Compound & Space group & System & Method & Result & experimental value \\
\hline
NbMoN2 & P-6m2 & at 20 GPa & PBE & DOS near E_F (about ±0.2 eV) 0.349 states/eV per atom & - \\
ordered PbZr0.5Ti0.5O3 & P4/mmm & - & LDA & calculated lowest direct bandgap 1.670 eV & - \\
trigonal Te & P3121 & - & PBE+D3(BJ) & volume 32.1 Å³ per atom & volume 34.00 Å³/atom (diffraction) \\
ordered Ga0.5Al1.5O3 & R-3 & - & LDA & calculated band-gap energy 4.95 eV & Ga0.5Al1.5O3 (alloy, R-3c): band gap 7.88 eV (film, XPS energy-loss onset) \\
HfSi5C4Ge2 & Pmm2 & +1.6% biaxial strain in the (100) plane & PET-MAD-S 1.6 (machine-learned potential) & volume 14.5 Å³ per atom & - \\
Ba2CdSnH8 & P4mm & -2% biaxial strain in the (001) plane & PBE+D3(BJ) & DOS near E_F (about ±0.4 eV) 0.073 states/eV per atom; strain energy per atom 2.945 meV/atom; mean in-plane normal stress in the tension-positive convention -1.544 GPa & - \\
nickel silicide (NiSi) & Fm-3m & - & TPSS & DOS near E_F (about ±0.2 eV) 0.582 states/eV per atom; average v_F 8.170 10⁵ m/s & - \\
Sb2Fe2P3Cl3 & Pmm2 & - & rSCAN & total magnetic moment per atom 0.54 μB per atom & - \\
fluorite MgF2 & - & - & PET-OMat-S+D3(BJ) (machine-learned potential) & volume 10.2 Å³ per atom & MgF2 (P42/mnm): volume 10.88 Å³/atom (diffraction) \\
iron nickel boride (FeNiB2) & Pmc21 & uniaxial [010] strain of +1.6%, laterally clamped & PET-OMat-S (machine-learned potential) & strain energy per atom 2.856 meV/atom; uniaxial normal stress (compression negative) 6.991 GPa & - \\
scandium yttrium nitride (Sc4YN5) & I4/mmm & - & PBE & modulus of rigidity (Hill average) 142.2 GPa; E_VRH 339.5 GPa; C11 377.6 GPa; C12 76.90 GPa; C13 97.16 GPa; C33 363.5 GPa & - \\
strontium lead ruthenium oxide (SrPbRu2O6) & Imm2 & - & PBE & DOS near E_F (about ±0.4 eV) 0.512 states/eV per atom; spin polarisation in the vicinity of the Fermi level -32.22 %; largest on-site spin moment 1.016 μB & - \\
Mo2PtSe2Te4 & P3m1 & - & r2SCAN & DOS near E_F (about ±0.2 eV) 0.422 states/eV per atom & - \\
zirconium ruthenium silicide (ZrRuSi2) & Pmc21 & - & PBE & volume 16.1 Å³ per atom & - \\
Ge2SnTiO6 & Amm2 & - & PBE & volume 13.4 Å³ per atom & - \\
Rb2Na2OBr2 & I4/mmm & - & HSE06@PBE & calculated lowest direct bandgap 2.445 eV & - \\